First-principles data

BiAsF₁₀ (space group #83) | SevenNet-0+D3(BJ) (machine-learned potential) | highest zone-centre vibration of the computed cell 780.1 cm⁻¹
AlScBr₄Cl₂ (space group #2) | PW91 | calculated band gap 2.1 eV
NbIrSi (niobium iridium silicide) (space group #62) | PET-OMat-S (machine-learned potential) | formation energy -0.9 eV/atom
Si3CGe2 (space group I-4m2), B substituting for C, 1 in 5 | PBE | density of states within about 0.4 eV of the Fermi level 0.152 states/eV per atom
Zr₂GeSiO₈ (space group #6) | PBEsol | mean electronic relative permittivity 4.771 | long-wavelength refractive index (mean over directions) 2.184
HfZr2TiN4 (space group P4/mmm) | r2SCAN | density of states within about 0.4 eV of the Fermi level 0.371 states/eV per atom
ZrTi2 (space group P6/mmm), (10-10) surface, 12.1 Å film | PET-OMat-S (machine-learned potential) | surface energy 2.0 J/m2
ZrGe₂Si₃O₁₂ (space group #1) | r2SCAN | mean distance from Zr to its 4 nearest neighbours 1.959 Å
Ga₄PN₃ (space group #8) | r2SCAN | density 5.290 g/cm³ | mean distance to the nearest neighbour 1.834 Å | lattice constant a 11.58 Å | lattice constant b 3.337 Å | lattice constant c 5.802 Å | β of the conventional cell 99.80 °
ordered Ga₀.₈Al₀.₂Sb (space group #44), (100) surface plane, thickness t = 8.7 Å | LDA | electron affinity 4.1 eV
PtAg3 (space group Pm-3m), (111) surface, 4.6 Å film | PBEsol (remark: doubtful) | density of states within about 0.2 eV of the Fermi level 0.364 states/eV per atom
ordered NbAs₀.₅P₀.₅ (space group #44), (010) surface plane, thickness t = 3.4 Å | PBEsol (remark: doubtful: the gap is so narrow that the bands may be crossed or inverted) | calculated band gap 0.1 eV
NaAsF₆ (space group #148) | PBEsol | lattice constant a 5.381 Å | lattice constant c 14.25 Å [experiment: a = 5.336, c = 13.979 Å (powder XRD)]
LiNbO₂ (lithium niobium oxide) (space group #194) | LDA | formation energy -2.7 eV/atom
ordered Sc₀.₇₅In₀.₂₅N (space group #123), (110) surface plane, thickness t = 6.8 Å | PBEsol | calculated smallest direct gap 1.195 eV
ordered Hf₀.₅Zr₀.₅C (space group #166), (101̄0) surface plane, thickness t = 4.8 Å | PBE | density of states within about 0.2 eV of the Fermi level 0.900 states/eV per atom
θ-Al₂O₃, (100) surface plane, thickness t = 11.6 Å | r2SCAN | calculated band gap 5.0 eV [experiment: bulk Al2O3 (θ, C2/m): band gap 7.4 eV]
diamond cubic Si (space group #227), (110) surface plane, 9.6 Å layer with hydrogen surface passivation | PBE | calculated band gap 1.1 eV [experiment: bulk Si (Fd-3m): band gap 1.11 eV (indirect)]
CuO (copper oxide) (space group #131), (101) surface plane, thickness t = 10.1 Å | LDA+U | work function 5.6 eV [experiment: CuO (tenorite, C2/c): work function 5.3 eV]
AlGa₄P₄As (space group #8) | PET-OMat-S+D3(BJ) (machine-learned potential) | volume 21 Å³/atom
HfTi3O8 (space group P2), neutral Ti vacancy (site 1 of 3), 24-atom cell, from the pure elements | SCAN (remark: doubtful: it includes the strain energy of another functional's geometry) | formation energy 16.1 eV
LiMnAs (space group P4/nmm) | r2SCAN (remark: not the ground state) | density of states within about 0.2 eV of the Fermi level 0.562 states/eV per atom | spin polarisation near the Fermi level 4.70 % | largest spin moment on one atom 3.247 μB [experiment: LiMnAs (tetragonal, antiferromagnetic, P4/nmm): ordered moment 3.72 μB (for Mn, 1.6 K, neutron powder diffraction)]
Na₂TaNbO₆ (sodium tantalum niobium oxide) (space group #148), (112̄0) surface plane, thickness t = 8.2 Å | PET-OMat-S (machine-learned potential) | surface energy 1.0 J/m2
intermetallic AuCuIn₈ (space group #21) | PET-OMAD-S (machine-learned potential) | shear modulus (Hill average) 7.77 GPa | Young's modulus (Hill average) 22.25 GPa
Sn₂Si₃C₄Ge (space group #156), (112̄0) surface plane, thickness t = 3.4 Å | LDA (remark: doubtful: it includes the strain energy of another functional's geometry) | surface energy 1.2 J/m2
intermetallic YAg₂Au₂In (space group #44) | LDA | volume 19 Å³/atom
NbAs (niobium arsenide) (space group #109), (100) surface plane, thickness t = 8.6 Å | PET-OMat-S (machine-learned potential) | surface energy 2.2 J/m2
ordered AlP₀.₅As₀.₅ (space group #160), neutral point defect Al_P, +1% biaxial strain in the (0001) plane (cubic {111}), 64-atom supercell, referenced to the pure elements | LAK (remark: doubtful: it includes the strain energy of another functional's geometry) | formation energy 4.7 eV
Ni₉Al₂Ge (nickel aluminum germanide) (space group #164), (0001) surface plane, thickness t = 18.3 Å | r2SCAN (remark: doubtful) | work function 4.9 eV
In₃P₂As (space group #156), (112̄0) surface plane, thickness t = 8.3 Å | LDA | surface energy 0.7 J/m2
LiAlO₂ (lithium aluminum oxide) (space group #92) | PBE | lattice constant a 5.220 Å | lattice constant c 6.298 Å [experiment: a = 5.169, c = 6.268 Å]
GeSi₃C₃Sn (space group #160) | SevenNet-0 (machine-learned potential) | elastic constant C44 47.53 GPa